DFT results

YAlO2S in #99, -1.2% (001) biaxial strain; TASK; median ħω of optical transitions: 9.785 eV
P2S3 in #62; rev-vdW-DF2; heat of formation: -0.15 eV/atom [lab value: P2S3 (phase not stated): formation enthalpy = -19.2 kcal/mol (relative to white phosphorus)]
CuC2N3 in #63; HSE06+D3; a-axis lattice constant: 3.610 Å; lattice constant b: 6.276 Å; unit-cell parameter c: 15.65 Å; ρ: 2.427 g/cm³; mean nearest-neighbour distance: 1.290 Å; smallest first-neighbour distance of copper: 1.809 Å [lab value: a = 3.563, b = 6.111, c = 15.259 Å (293 K, powder X-ray diffraction, on the paper's own axes)]
KScSiSe2S2 in #4; LDA; hole conductivity effective mass (directional harmonic mean): 1.316 mₑ
CdZn4Te5 in #166; LDA (remark: doubtful: it includes the strain energy of another functional's geometry); heat of formation: -0.10 eV/atom
C6H18Cr2N12 in #148; LDA; highest spin magnetic moment among all atomic sites: 2.929 μB
CaPb2Te3 in #71; HSE06; calculated energy band gap: 1.63 eV
Cs3InF6 in #139; SevenNet-l3i5+D3(BJ) (machine-learned potential); average volume per atom: 24.2 Å^3/atom